Computed values

Q: What does DFT-r2SCAN give for orthorhombic MoNbO4 (Cmmm, No. 65)?
A: The density is 5.95 g/cc, the decomposition energy (negative if stable) is 57 meV atom⁻¹, the cohesive energy (E_coh) is 6.32 eV atom⁻¹ and the electronic DOS g(EF) is 0.26 per eV per atom.

Task: estimate the HSE06 with spin-orbit coupling where it matters, at 300 K result for Pb2ZrTiO6 (P4mm).
Answer: density of states effective mass of holes calculated with the HSE06 hybrid functional 0.97 m_e

Q: What does strained cells' levels (r2SCAN, without spin-orbit coupling) give for monoclinic BeGeAsP (Cc, No. 9)?
A: The deformation potential constant E1 for electrons is 1.2 eV.

Q: What does G0W0@r2SCAN, before the exciton give for tetragonal In2GeS (I-42d, No. 122)?
A: The computed G0W0 band gap without excitonic effects is 0.62 eV.

Q: What does r2SCAN+rVV10 give for the orthorhombic Hg2CuTe3(010) surface (Imm2, No. 44)?
A: The surface formation energy is 0.35 J/m².

In experiments on Cd2GeO4 (Pnma), the band gap is 3.15 eV (powder, photoelectrolysis spectra).
Q: What does DD-RSH-CAM with spin-orbit coupling give for olivine Cd2GeO4?
A: The computed bandgap energy is 4.29 eV.

Measurements on BeSe (F-43m) find a density of 4.315 g/cm³ (sphalerite) and a cohesive energy of 725 kJ/mol (heats of formation).
Task: estimate the DFT-r2SCAN result for zincblende BeSe.
Answer: density 4.25 g/cc, decomposition energy (negative if stable) -939 meV atom⁻¹ and cohesive energy (E_coh) 4.10 eV atom⁻¹

Q: What does r2SCAN+rVV10 give for cubic ordered Hg0.25Zn0.75Se (P-43m, No. 215)?
A: The V/N is 23.9 A^3/atom.

Task: estimate the DFT-HSE06 result for rhombohedral TiPdF6 (R-3, No. 148).
Answer: computed minimum direct band gap 4.15 eV and computed band gap with SOC 4.02 eV

Q: What does DFT-r2SCAN give for cubic Al2CoTa3C (Fd-3m, No. 227)?
A: The V/N is 13.7 A^3/atom.

Task: estimate the strained cells' levels (r2SCAN, without spin-orbit coupling) result for tetragonal ordered Al2CSe0.5S0.5 (I-4, No. 82).
Answer: hole deformation potential 2.3 eV

Task: estimate the DFT-r2SCAN result for Zr2CS MAX phase (P63/mmc).
Answer: formation energy per atom -1.55 eV atom⁻¹